First-principles data

C5FeO5 in C2/c by rVV10 -> electron band mass 4.64 m_e
Sr₄ZnO₅ in I4, #79 by DFT (PBEsol) -> electron band mass 0.36 m_e
Sb₄Se₃ in R-3m, #166, (0001) biaxial strain, ε∥ = +3%, ε⊥ = 0 by r2SCAN+D3(BJ) -> calculated electronic band gap 0.00 eV
D023 Pd₃In by DFT (PBEsol) -> volume per atom 15.6 Å³/atom
ordered Hf₁.₅Ti₀.₅BiAs in P-3m1, #164, ordering with P-3m1 symmetry, 50% of pairs unlike by WC (remark: doubtful: it includes the strain energy of another functional's geometry) -> formation enthalpy -0.65 eV/atom
C7H5P in Pc by r2SCAN+D3(BJ) -> calculated electronic band gap 2.95 eV
Mn₂Fe₃Al₄ in P-3m1, #164, pressurized to 12 GPa by DFT (PBEsol) -> calculated electronic band gap 0.00 eV
Cd₅MgS₅Se in Cm, #8 by PET-OMat-S+D3(BJ) (machine-learned potential) -> volume per atom 25.3 Å³/atom
V₂Re₇ in P-3m1, #164 by DFT (PBEsol) -> volume per atom 14.2 Å³/atom
PuO2 in I41/amd by r2SCAN meta-GGA -> formation enthalpy -3.39 eV/atom [experiment: PuO2 (Fm-3m): formation enthalpy = -1056 kJ/mol (at 298 K, by calorimetry)]
Hf₃SSe₃Te₂ in Cm, #8, ε_[010] = -0.75%, uniaxial by DFT-LDA -> calculated electronic band gap 0.00 eV
CdHg3Ge2Si2P8 in C2, on the lattice of CdHg3Sn2Si2P8 by r2SCAN meta-GGA -> D(E) averaged from about 0.4 eV below to about 0.4 eV above EF 0.181 states/eV per atom
Ti₃Ta₃Si₄ in Amm2, #38 by r2SCAN meta-GGA -> D(E) averaged from about 0.2 eV below to about 0.2 eV above EF 0.311 states/eV per atom
C₅Cl₃MnO₅Sn in P2₁/c, #14, -1% (001) biaxial strain by HSE06 hybrid DFT -> calculated electronic band gap 4.70 eV
Sr₂PdCd in P4/mmm, #123 by DFT (PBEsol) -> D(E) averaged from about 0.2 eV below to about 0.2 eV above EF 0.584 states/eV per atom
orthorhombic indium orthovanadate, +2% (001) biaxial strain by r2SCAN meta-GGA -> volume per atom 13.9 Å³/atom [experiment: unstrained InVO4 (Cmcm): volume = 13.53 Å³/atom (diffraction)]